First-principles data

crystal & symmetry & case & theory & remark & result & observed \\
\hline
TaW & R-3m, rhombohedral & - & PET-OMat-S (machine-learned potential) & - & V/N 17.1 A^3/atom & - \\
ordered Mg0.5Zn0.5O & R-3m, rhombohedral & -3% uniaxial strain along [0001], other dimensions held & GW (G0W0@PBEsol) & - & calculated lowest direct bandgap 5.260 eV & Mg0.5Zn0.5O (alloy, P63mc): band gap 4.5 eV (film) \\
ordered TaWSe2.5Te1.5 & P3m1, trigonal & +4.5% biaxial strain in the (0001) plane, other dimensions held & DFT (LDA) & doubtful: the average over energy may be far from the value at the Fermi level itself, and can even change the other way & density of electronic states g(E) within roughly 0.4 eV on either side of the Fermi level 0.374 states/eV per atom & - \\
BaGeO3 & Amm2 & - & DFT-PBEsol & without LO-TO splitting & maximum zone-center phonon frequency (no LO-TO splitting) 704 1/cm & - \\
ordered Mg0.125Cd0.875O & P3m1, trigonal & - & HSE03 & - & calculated lowest direct bandgap 0.893 eV & - \\
PdSn4 & Ccce, orthorhombic & - & PET-OMat-S (machine-learned potential) & - & V/N 24.9 A^3/atom & volume 23.55 Å³/atom (diffraction) \\
In3GaAl2Sb6 & P-4m2, tetragonal & -1% biaxial strain in the (001) plane & DFT-PBEsol & - & lowest q = 0 optical phonon frequency ν_opt (minus sign if imaginary) 32.14 1/cm & - \\
beta-NiZn & Pm-3m, cubic & -3.6% uniaxial strain along [001] & DFT-r2SCAN & - & lowest q = 0 optical phonon frequency ν_opt (minus sign if imaginary) 241.4 1/cm & - \\
BaSnZr2O6 & Pmm2, orthorhombic & - & PW91 & - & lowest q = 0 optical phonon frequency ν_opt (minus sign if imaginary) 59.03 1/cm & - \\
ordered SrZr0.5Hf0.5O3 & I4/m, tetragonal & - & DFT-r2SCAN & doubtful: it includes the strain energy of another functional's geometry & formation enthalpy -3.69 eV per atom & - \\
Sc2PtPdBi2 & R3m, rhombohedral & - & DFT-PBE & without LO-TO splitting & maximum zone-center phonon frequency (no LO-TO splitting) 225 1/cm & - \\
HgTaO3 & Pm-3m, cubic & - & vdW-DF & - & density of electronic states g(E) within roughly 0.2 eV on either side of the Fermi level 0.347 states/eV per atom; G_VRH 68.06 GPa; isotropic Young's modulus in the Voigt–Reuss–Hill (VRH) scheme 182.8 GPa; single-crystal elastic constant C11 346.5 GPa; single-crystal elastic constant C12 117.2 GPa; single-crystal elastic constant C44 47.33 GPa & - \\
Li7AgO4 & P-43m, cubic & on the lattice of NaLi7O4 & PBE+D3(BJ) & - & conduction-band effective mass 0.56 m_0 & - \\
TlGaTeSe & Ima2, orthorhombic & - & HSE06@PBE & - & calculated bandgap 0.63 eV & - \\
Ag3P & Pmm2, orthorhombic & - & DFT-PBEsol & without LO-TO splitting & maximum zone-center phonon frequency (no LO-TO splitting) 182 1/cm & - \\
D022 TaAl3 & I4/mmm & at 16 GPa & DFT-PBEsol & - & density of electronic states g(E) within roughly 0.2 eV on either side of the Fermi level 0.131 states/eV per atom; Drude ħω_p (rms average over x, y and z) 2.057 eV; ab-plane unscreened plasma frequency 2.033 eV; ħω_p,c 2.105 eV; ρ_0λ averaged over transport directions 52.53 10⁻¹⁶ Ω m²; basal-plane ρλ 57.66 10⁻¹⁶ Ω m² & - \\